First-principles data

[HSE06@PBE] β-gallium(II) sulfide, -0.75% biaxial strain parallel to (0001): calculated minimum direct band gap = 2.751 eV; vs measured: unstrained GaS (P63/mmc): smallest direct gap 3.05 eV
[DFT-LDA] Ba2CsI2P [No. 187], [0001], [11-20] shear strain component = +2.25%: calculated minimum direct band gap = 1.169 eV
[GGA-PBEsol] B1 cesium fluoride, at 1 GPa: calculated minimum direct band gap = 5.566 eV
[LAK] MgZn3O4 [Cm]: calculated minimum direct band gap = 2.022 eV; vs measured: Mg0.25Zn0.75O (alloy, wurtzite, P63mc): band gap 3.8 eV (film, 300 K, optical absorption)
[GGA-PBEsol] Ga3Al4P2As5 [Cm], -3% biaxial strain in the (010) plane: calculated minimum direct band gap = 1.189 eV
[GW (G0W0@LDA)] β-silicon carbide: calculated minimum direct band gap = 5.699 eV; vs measured: smallest direct gap 6.0 eV (cubic, 300 K)
[r²SCAN] AlAs5Ga2In2 [No. 8]: calculated minimum direct band gap = 0.688 eV
[MS2] Pb4SSe2Te [No. 6]: calculated minimum direct band gap = 0.434 eV
[PBE+SOC] O5TiW [No. 107], at 20 GPa: calculated minimum direct band gap = 1.098 eV
[HSE06@PBE] Ba2BiO6Ta [No. 38], relaxed from the Cm phase: calculated minimum direct band gap = 1.416 eV; vs measured: Ba2BiO6Ta (R-3): band gap 3.2 eV (film, 40 nm, optical absorption)
[optB88-vdW] Ruddlesden–Popper Ba3O7Zr2: calculated minimum direct band gap = 3.317 eV
[HSE] As5In6P [No. 6]: calculated minimum direct band gap = 0.529 eV